DFT results

compound; symmetry; case; method; remark; result; measured
B2 NiTi; -; -; DFT (r2SCAN); -; net moment 0.00 μB/atom; -
Cr7Ca8AsF40; P-1; -; r²SCAN+U; the magnetic order is undecided; net moment 0.05 μB/atom; -
In2TeSe4; I4/m; Ta at the Te position (TaTe); r²SCAN+rVV10, against HSE06's band edges; -; "defect's donor level, below the conduction-band bottom 0.81 eV; defect's acceptor level, above the valence-band top 1.99 eV; defect's deepest level, from the nearer band edge 0.91 eV"; -
ZrCo4Ga3; P4/mmm; -; DFT (r2SCAN); -; "density 8.66 g/cm³; energy above competing phases 29 meV/atom; cohesive energy 4.43 eV/atom; states at Fermi level 0.29 per eV per atom"; -
RuMg3O6; R3; -; DFT (r2SCAN); -; energy of formation -2.12 eV/atom; -
LiRu3Al4; P4/mmm; no spin; DFT (r2SCAN); -; volume 13.7 Å³/atom; -
Cd2SbI; I-42d; -; r²SCAN+rVV10; -; "density 5.29 g/cm³; energy above competing phases 47 meV/atom; cohesive energy 1.98 eV/atom"; -
Sr2ZnWO6; P21/c; -; G0W0@r²SCAN (with r²SCAN's spin-orbit coupling added); -; "calculated least direct gap by G0W0 with spin-orbit coupling 4.99 eV; calculated excess of the least direct gap over the band gap by G0W0 with spin-orbit coupling 0.04 eV"; -
trigonal Mo2HfO8; P-31c; Sb at the Mo position (SbMo); the study of a defect (r²SCAN+rVV10, against HSE06's band edges); -; defect's formation energy in mid-gap, under the growth that favours it 2.24 eV; -
Sn4Fe3(311) slab; C2/m; -; RPBE; -; surface energy 0.79 J/m2; -
MnYB; P4/nmm; -; r²SCAN+rVV10; -; volume 16.6 Å³/atom; -
margarosanite (PbCa2Si3O9); -; -; DFT (r2SCAN); -; volume 13.1 Å³/atom; volume 13.24 Å³/atom (diffraction)
Be3PdNb2; P63/mmc; -; DFT (r2SCAN); -; "density 7.03 g/cm³; energy above competing phases 46 meV/atom; cohesive energy 5.00 eV/atom; states at Fermi level 0.66 per eV per atom"; -
Cr3Si(210) slab; Pm-3n; -; DFT (r2SCAN); -; surface energy 2.52 J/m2; -
Mo3CsS3; P63/m; -; DFT (r2SCAN); -; "density 5.05 g/cm³; energy above competing phases -64 meV/atom; cohesive energy 4.75 eV/atom"; -
Au2Cs3Br11; P21/c; -; hybrid DFT (HSE06); -; calculated band gap 2.19 eV; -
CrCuO4; Cmcm; -; r²SCAN+U+rVV10; -; "density 4.31 g/cm³; energy above competing phases -23 meV/atom"; -
GaY6Se4S(131) slab; C2/m; -; r²SCAN+rVV10; -; surface energy 0.83 J/m2; -
Y10Sb3Te3; P-62m; -; r²SCAN+rVV10; -; net moment 0.00 μB/atom; -
BeNb2Si; P21/m; -; DFT (r2SCAN); -; energy of formation -0.64 eV/atom; -
Al8Mg7SrO8N8; P1; nonmagnetic calculation; hybrid DFT (HSE06); -; energy of formation -2.04 eV/atom; -
ZnPtCa; Pnma; -; r²SCAN+rVV10; -; "density 8.59 g/cm³; cohesive energy 4.17 eV/atom; states at Fermi level 0.32 per eV per atom"; -
RhRuS4; P21/c; (010) surface; the study of adsorption in BEEF-vdW (on RPBE's structures); -; "spread of the adsorption energy of H over BEEF-vdW's ensemble 0.10 eV; spread of the adsorption energy of S over BEEF-vdW's ensemble 0.08 eV; spread of the adsorption energy of H less that of S over BEEF-vdW's ensemble 0.10 eV"; -
Bi2Pd3As; Cmc21; -; DFT (r2SCAN); -; bulk modulus 104 GPa; -
Ta2Cr; I4/mmm; -; DFT (LDA); -; volume 15.1 Å³/atom; -
Ni2ScSbO6; R3; -; r²SCAN+U+rVV10; -; volume 10.8 Å³/atom; -
orthorhombic VSmO3(100) slab; -; -; r²SCAN+U; -; adsorption energy of H on an anion 0.02 eV; -
Pd4Se(201) slab; P-421c; -; DFT (r2SCAN); -; surface energy 1.20 J/m2; -
Ga5ZnSc2; Pbam; -; DFT (r2SCAN); -; "elongation of the equilibrium shape 1.02; flatness of the equilibrium shape 1.02; mean surface energy of the equilibrium shape 1.22 J/m²; formation energy of a 5 nm particle -0.358 eV per atom; sphericity of the equilibrium shape 0.95"; -
MoYN2(112) slab; Pnma; -; DFT (r2SCAN); -; work function 3.84 eV; -
Hf3CaN4; I4/mmm; -; r²SCAN+rVV10; -; energy of formation -1.89 eV/atom; -
Ru6Ta5Li(012) slab; Immm; -; DFT (r2SCAN); -; surface energy 2.68 J/m2; -